Computed values

Crystal; Symmetry; System; experiment; Method; Remark; Calculated band gap [eV]
BaIrGeO6; P312; (11-20) surface, 5.1 Å film; -; DFT-HSE06; not the ground state; 2.5
tetragonal CoSb2Sm (100) surface; P4/nmm, No. 129; 6.4 Å thick layer; -; DFT-PBEsol; -; 0.0
Ta2Rh3; Fdd2; (010) surface, 13.1 Å film; -; DFT-PBEsol; -; 0.0
rhombohedral HfS2; R-3m, No. 166; -; HfS2 (P-3m1): band gap = 2.06 eV (an indirect gap, at 20 K, by optical transmittance and thermoreflectance, on a single crystal); MGGAC; -; 1.7
monoclinic Cd2Cs2Cu2S3Se; Cm, No. 8; -; -; DFT-HSE06; -; 3.0
monoclinic C2HfN3Ti4; C2/m, No. 12; -; -; DFT-HSE06; -; 0.0
triclinic Cl6HgK2Mn (110) surface; P-1, No. 2; 10.8 Å thick layer; -; HISS; "not the ground state; doubtful: the cells may differ in a second way, such as a distortion that only some of them made, so their differences needn't come from the stated change"; 4.1
orthorhombic AsP2SSc4; Cmmm, No. 65; -; -; DFT-r2SCAN; -; 0.0
monoclinic Co3Fe2Ga; P2/m, No. 10; -; -; OFR2; -; 0.0
orthorhombic FePd5; Cmmm, No. 65; -; -; DFT-HSE06; -; 0.0
tetragonal SSn (001) surface; P4/nmm, No. 129; 5.7 Å thick layer; bulk SSn (α, herzenbergite): band gap = 1.1 eV (bulk); DFT-r2SCAN; -; 1.8
rhombohedral Ag2Br6Ru; R-3, No. 148; nanosheet, 2-layer slab; -; r²SCAN+D3(BJ); -; 0.0
cubic InTi3 (110) surface; Fm-3m, No. 225; 6.9 Å thick layer; -; AM05; -; 0.0
triclinic AuGaTiZn; P-1, No. 2; -; -; BEEF-vdW; -; 0.0
LaAgOSe; P4/nmm; (100) surface, 4.1 Å film; -; DFT-HSE06; -; 2.0
monoclinic AsRuSe (100) surface; P2_1/c, No. 14; 11.2 Å thick layer; -; HISS; -; 0.9
monoclinic Al4AsInP3Sb; Cm, No. 8; -; -; r²SCAN+D3(BJ); -; 1.1
tetragonal AgCoY2 (110) surface; P4/mmm, No. 123; 7.1 Å thick layer; -; DFT-r2SCAN; -; 0.0
CsHS; I4/m; -; -; DFT-HSE06; -; 4.6
Y2Hf2Ir3; R-3m; (10-11) surface, 3.9 Å film; -; DFT-HSE06; -; 0.0
monoclinic AgAsPbS3 (001) surface; P2_1/c, No. 14; 10.8 Å thick layer; -; DFT-r2SCAN; -; 1.9
orthorhombic Ba3Br5PSr; Imm2, No. 44; -; -; OFR2; -; 1.9
tetragonal Au3Pt (100) surface; I4/mmm, No. 139; 4.1 Å thick layer; -; DFT (LDA); -; 0.0
rhombohedral F6TaTl; R-3m, No. 166; -; -; DFT-HSE06; -; 6.2